Crystal, Symmetry, System, Functional, Remark, Result, expt.
Ga2SeS, P3m1, P3m1 order with 17% unlike pairs, PET-OMat-S+D3(BJ) (machine-learned potential), -, energy of formation -0.63 eV/atom, -
TeMoO6, I4/m, -, r2SCAN meta-GGA, -, volume 13.0 Å³/atom, -
cadmium copper sulfide (CdCu3S4), "P3m1, #156", -, DFT-LDA, -, bulk modulus 95 GPa, -
SnGe2O6, "C222, #21", under 8 GPa, r2SCAN meta-GGA, -, mean electron mass 0.30 m_e, -
GaScSi2O7, "C2, #5", -, DFT (PBEsol), -, mean electron mass 0.63 m_e, -
ordered CdS0.5Se0.5, "P3m1, #156", -, PBE+D4, -, lowest optical phonon at the zone centre (negative if imaginary) 30.15 cm⁻¹, -
Na2SbNbO6, "P4/mmm, #123", -, DFT (PBEsol), -, volume 12.2 Å³/atom, -
PbSi4CGe4, "Imm2, #44", "(001) plane strained biaxially by +3%, remaining dimensions unchanged", r2SCAN meta-GGA, doubtful, density of states within about 0.2 eV of the Fermi level 0.105 states/eV per atom, -
titanium ruthenium niobium nitride (TiRuNbN3), "P3m1, #156", -, PET-OMat-S (machine-learned potential), -, bulk modulus 248 GPa, -
silver copper chloride (AgCuCl2), "R3m, #160", -, DFT (PBE), -, calculated smallest direct gap 0.310 eV, -
Ti-Ta-Ru-Cu compound TiTaRuCu, "F-43m, #216", under 6 GPa, optB88-vdW, -, density of states within about 0.2 eV of the Fermi level 0.801 states/eV per atom; mean Fermi velocity 2.720 10⁵ m/s, -
Co-Cu compound CoCu, "Cmmm, #65", -, DFT (PBEsol), -, density of states within about 0.2 eV of the Fermi level 1.020 states/eV per atom; mean Fermi velocity 3.269 10⁵ m/s; spin polarisation near the Fermi level -66.78 %; largest spin moment on one atom 1.550 μB, -
lithium gallium oxide (LiGaO2), "P4/mmm, #123", -, revPBE, -, calculated smallest direct gap 1.623 eV, "LiGaO2 (Pna21): optical gap = 5.6 eV (at an unstated temperature, on a sample made by ion exchange)"
CrAg2SiO5, "P4/nmm, #129", -, r2SCAN meta-GGA, -, net moment 0.22 μB/atom, -
tungsten sulfide (WS2), -, two-dimensional crystal, DFT (PBEsol), -, ionization energy 5.73 eV, -
lithium lanthanum titanium oxide (LiLaTiO4), "P4/nmm, #129", (001) in-plane biaxial strain of -0.75%, r²SCAN+SOC, -, calculated smallest direct gap 2.840 eV, -
GaIn3Se2S2, "P3m1, #156", (0001) in-plane biaxial strain of -3%, PBE+D3(BJ), -, strain normal to the (0001) plane 1.737 %, -
zirconium titanium nitride (Zr2TiN3), "P21/m, #11", -, SevenNet-0 (machine-learned potential), -, bulk modulus 269 GPa, -
Pb2SO5, C2/m, "-3% uniaxial strain along [010], other dimensions held", DFT (PBE), doubtful, hole mass (harmonic mean over directions) 2.234 m_e, -
MoW2Te2SSe3, -, "two-dimensional crystal, in-plane strain: +1.5%, biaxial", PW91, doubtful, hole mass (harmonic mean over directions) 0.499 m_e, -
Fe-Co-Ga compound Fe2Co3Ga, "P4/mmm, #123", (100) in-plane biaxial strain of -3%, DFT (PBEsol), doubtful, energy relative to the unstrained cell 15.17 meV/atom, -
lanthanum antimonide (La5Sb3), "P63/mcm, #193", -, PET-OMAD-S (machine-learned potential), -, volume 31.8 Å³/atom, -
tantalum platinum germanide (TaPtGe), "P4/nmm, #129", under 4 GPa, DFT (PBE), -, volume 16.9 Å³/atom, -
rock-salt KI, -, -, r2SCAN meta-GGA, -, Poisson's ratio (Hill average) 0.275; longitudinal speed of sound in a polycrystal 2.630 km/s; transverse speed of sound in a polycrystal 1.464 km/s; elastic Debye temperature 136.8 K, "Poisson's ratio = 0.282 (298 K, adiabatic, Hill average of single-crystal elastic constants, ultrasonic), longitudinal speed of sound = 2.57 km/s (298 K), transverse speed of sound = 1.375 km/s (rock salt, single crystal, 300 K, Hill average of single-crystal constants, ultrasonic pulse), Debye temperature = 125.4 K (NaCl structure, from elastic constants)"
Ag-Cu-Al compound AgCuAl, "P3m1, #156", uniaxial strain ε = -1.2% along [0001], DFT (PBEsol), doubtful, energy relative to the unstrained cell 1.070 meV/atom, -
ordered GaAs0.6Sb0.4, "Cm, #8", (001) in-plane biaxial strain of -3.6%, MACE-MPA-0 (machine-learned potential), -, "energy relative to the unstrained cell 19.29 meV/atom; mean in-plane stress, positive in tension -3.434 GPa", -
osmium iridium sulfide (OsIrS4), "P2/m, #10", -, rVV10, -, volume 18.3 Å³/atom, -
tantalum tungsten molybdenum selenide (Ta2WMoSe8), "Pmm2, #25", -, PBE+D3(BJ), doubtful, density of states within about 0.4 eV of the Fermi level 0.469 states/eV per atom, -
CuSbF4, "Cmmm, #65", under 8 GPa, r2SCAN meta-GGA, doubtful, density of states within about 0.2 eV of the Fermi level 0.481 states/eV per atom, -
strontium hafnium titanium oxide (Sr2HfTiO6), "I4/m, #87", -, revTPSS, doubtful, hole mass (harmonic mean over directions) 1.842 m_e, -
GeSi4C5, R3m, -, DFT-LDA, -, volume 10.3 Å³/atom, -
rubidium silver oxide (RbAgO), "I4/mmm, #139", -, r2SCAN meta-GGA, -, calculated smallest direct gap 1.769 eV, -